Computed values

crystal, space group, case, experimental value, theory, remark, result
BiSb3Te6, "Cm, monoclinic", "neutral v_{Sb} (site 1 of 3), 30-atom cell", -, LDA, doubtful, cell spin magnetic moment 0.001 Bohr magnetons; maximum atom-resolved spin moment 0.000 Bohr magnetons
Ge3STe2, Cm, "(010) surface, 4.0 Å film", -, HSE06, -, ionization potential (IP) 4.99 eV
Sc2Ge2Se2S3, P3m1, -, -, rev-vdW-DF2, -, "E_mix (ref. Sc2Ge2Se5 and Sc2Ge2S5, both P-3m1) 12.52 meV atom⁻¹"
TiNbO4, Cmmm, "(100) surface, 6.6 Å film", -, PBEsol, -, electronic density of states near the Fermi level (within about 0.2 eV) 0.454 states/eV per atom
Sb4Se3Te3, Pm, "sheet, 2 layers", -, r2SCAN+D4, doubtful, harmonic average of the effective mass of holes over crystal directions 0.304 m_0
CuCo, "P-6m2, hexagonal", "(11-20) surface, 7.5 Å film", -, PBE, -, work function Φ 4.40 eV
InAl3C2O2, "P3m1, trigonal", -, -, PBE, doubtful: it includes the strain energy of another functional's geometry, "E_mix (ref. In2CO and Al2CO, both P3m1) 94.32 meV atom⁻¹"
MnMgTe2, "P3m1, trigonal", "neutral v_{Te} (site 6 of 6), 36-atom cell", -, PBEsol, -, cell spin magnetic moment 45 Bohr magnetons; maximum atom-resolved spin moment 4.369 Bohr magnetons
Sn5SiC6, "P31m, trigonal", "B_{C} (site 3 of 3), 1 in 18", -, r²SCAN, -, calculated largest Eg near the Fermi energy 1.506 eV; calculated energy gap between occupied and unoccupied states 0.000 eV
Mn2CdS4, "Fd-3m, cubic", -, -, PBE, not the ground state, volume per atom 20.2 Å^3/atom
InAlAsBi, "R3m, rhombohedral", "(11-20) surface, 11.2 Å film", -, RPBE, -, ionization potential (IP) 4.33 eV
Nb, -, "neutral v_{Nb}, 32-atom cell", -, rSCAN, doubtful, electronic density of states near the Fermi level (within about 0.4 eV) 1.217 states/eV per atom
AuHO2, "Pmn21, orthorhombic", "isolated sheet, 1 layer", -, rVV10, -, "calculated direct gap Eg,dir 1.703 eV"
Mg2Zr3O8, P63mc, "neutral Zr vacancy, 26-atom cell", -, PBE, -, cell spin magnetic moment 4.002 Bohr magnetons; maximum atom-resolved spin moment 0.694 Bohr magnetons
MoWSe3Te, "P3m1, trigonal", "neutral Se_{W}, 24-atom cell, from the pure elements", -, rev-vdW-DF2, -, E_f 3.51 eV
ilmenite NbLiO3, -, "(10-11) surface, 17.3 Å film", -, PBE, -, ionization potential (IP) 7.41 eV
monoclinic GaInO3, "C2/m, monoclinic", "(100) surface, 12.7 Å film", -, PBEsol, -, ionization potential (IP) 6.74 eV
BiLi3, "P63/mmc, hexagonal", -, BiLi3 (Fm-3m): band gap = 0.7 eV (thermal gap), HSE06, -, calculated Eg 0.82 eV
MnK6O4, "P63mc, hexagonal", -, -, r²SCAN, -, maximum atom-resolved spin moment 3.768 Bohr magnetons
CrTiSe2, "P-3m1, trigonal", "(11-20) surface, 7.1 Å film", -, PBE, -, work function Φ 4.11 eV
ZrB12, "Fm-3m, cubic", -, "a = 7.408 Å, density = 3.63 g/cm³ (cubic)", PBEsol, -, a-axis lattice constant 7.368 Å; calculated density 3.669 g/cm3; average nearest-neighbor distance ⟨dNN⟩ 1.758 Å; min. internuclear distance 1.677 Å
Li2CaSiO4, I-42m, "neutral Ca-on-Li antisite, 32-atom cell", -, HSE06, -, calculated largest Eg near the Fermi energy 6.188 eV; calculated energy gap between occupied and unoccupied states 0.731 eV; cell spin magnetic moment 1 Bohr magnetons; maximum atom-resolved spin moment 0.377 Bohr magnetons
Nb2TiZrB8, "Cmmm, orthorhombic", -, -, revTPSS, doubtful: it includes the strain energy of another functional's geometry, E_f -0.95 eV per atom
PtNi3Y4Sb4, "P-43m, cubic", -, -, SevenNet-l3i5 (machine-learned potential), -, volume per atom 22.1 Å^3/atom